{"compound": "Ag₆N₂O₆SeS", "space_group": "R3", "method": "PBEsol", "remark": "doubtful", "hole mass (harmonic mean over directions) [m_e]": 1.706}
{"compound": "A15 iron", "space_group": "Pm-3n", "method": "HSE06", "lowest optical phonon at the zone centre (negative if imaginary) [cm⁻¹]": -81.76}
{"compound": "Er₂SbO₂", "space_group": "I4/mmm", "system": "at the lattice parameters of La₂SbO₂", "method": "MS1", "density of states within about 0.2 eV of the Fermi level [states/eV per atom]": 2.182, "spin polarisation near the Fermi level [%]": -92.69, "largest spin moment on one atom [μB]": 2.699}
{"compound": "GeSi₂", "space_group": "Imma", "system": "+1% [010] uniaxial strain", "method": "LDA", "energy relative to the unstrained cell [meV/atom]": 0.941, "uniaxial stress, positive in tension [GPa]": 1.501}
{"compound": "Cd2PdPtH8", "space_group": "C2/m", "system": "on the lattice of Ca2PdPtH8", "method": "HSE12+SOC", "calculated smallest direct gap [eV]": 3.087}
{"compound": "ordered SnSb₀.₅As₂.₅", "space_group": "Fmm2", "method": "r2SCAN", "mean distance from As to its 6 nearest neighbours [Å]": 2.918}
{"compound": "Co₂RuSi₂", "space_group": "Fmmm", "method": "PBEsol", "density of states within about 0.4 eV of the Fermi level [states/eV per atom]": 1.147, "highest zone-centre vibration of the computed cell [cm⁻¹]": 545.2}
{"compound": "Ca₂TaO₄", "space_group": "I4/mmm", "system": "at a pressure of 2 GPa", "method": "MACE-MPA-0 (machine-learned potential)", "remark": "without LO-TO splitting", "highest zone-center phonon frequency [cm-1]": 671}
{"compound": "Nb3VAu4", "space_group": "I4/mmm", "method": "r2SCAN", "density of states within about 0.4 eV of the Fermi level [states/eV per atom]": 0.759, "spin polarisation near the Fermi level [%]": -6.22, "highest zone-centre vibration of the computed cell [cm⁻¹]": 204.7, "largest spin moment on one atom [μB]": 1.852}
{"compound": "ScHfNi₂", "space_group": "Cmmm", "method": "SCAN+rVV10", "density of states within about 0.4 eV of the Fermi level [states/eV per atom]": 0.738}
{"compound": "MgScCuZn", "space_group": "F-43m", "method": "optPBE-vdW", "remark": "without LO-TO splitting", "highest zone-center phonon frequency [cm-1]": 249}
{"compound": "ordered TiS₁.₅Se₀.₅", "space_group": "Pm", "method": "TPSS", "remark": "doubtful: it includes the strain energy of another functional's geometry", "formation energy [eV/atom]": -1.29}
{"compound": "Ca₂Co₃Au", "space_group": "R-3m", "system": "(10-10) in-plane biaxial strain of -1%", "method": "CHGNet 0.3.0 (machine-learned potential)", "remark": "without LO-TO splitting", "highest zone-center phonon frequency [cm-1]": 210}
{"compound": "CrRh₄", "space_group": "I4/m", "system": "uniaxial ε_[100] = +1%, ε⊥ = 0", "method": "SevenNet-0 (machine-learned potential)", "lowest optical phonon at the zone centre (negative if imaginary) [cm⁻¹]": 103.1}
{"compound": "RhAsO₄", "space_group": "Cmmm", "system": "at the lattice parameters of RhSbO₄", "method": "MS-PBEl", "density of states within about 0.2 eV of the Fermi level [states/eV per atom]": 0.274}
{"compound": "antimony sulfobromide", "space_group": "C2/m", "system": "at a pressure of 2 GPa", "method": "PBEsol+D3(BJ)", "volume [Å³/atom]": 23.1, "expt.": "SbSBr (Pnma) at ambient pressure: volume 26.75 Å³/atom (diffraction)"}
{"compound": "Hf₂WN₃", "space_group": "I4/mmm", "method": "PBEsol", "density of states within about 0.2 eV of the Fermi level [states/eV per atom]": 0.433, "shear modulus (Hill average) [GPa]": 116.2, "Young's modulus (Hill average) [GPa]": 308.7, "elastic constant C11 [GPa]": 517.5, "elastic constant C12 [GPa]": 298.4, "elastic constant C13 [GPa]": 110.6}
{"compound": "ordered In₀.₆Ga₀.₄As₀.₄Sb₀.₆", "space_group": "R3m", "method": "r2SCAN", "formation energy [eV/atom]": -0.28}
{"compound": "Ba₂Ca₂As₂O", "space_group": "I4/mmm", "method": "HSE06", "formation energy [eV/atom]": -1.85}
{"compound": "Cu3Au-type TiPt₃", "system": "+2% [111] uniaxial strain", "method": "PET-OMat-S (machine-learned potential)", "remark": "without LO-TO splitting", "highest zone-center phonon frequency [cm-1]": 174}
{"compound": "TiCuAl₂", "space_group": "P4/mmm", "method": "LDA", "volume [Å³/atom]": 13.8}
{"compound": "Zr₂Bi", "space_group": "I4/mmm", "method": "r2SCAN", "lowest optical phonon at the zone centre (negative if imaginary) [cm⁻¹]": 56.33}
{"compound": "ordered In₀.₆Al₀.₄P", "space_group": "I-4m2", "method": "TASK", "hole mass (harmonic mean over directions) [m_e]": 0.314}
{"compound": "PbZn₂SeTe₂", "space_group": "Cm", "method": "HSE06", "calculated band gap [eV]": 1.56}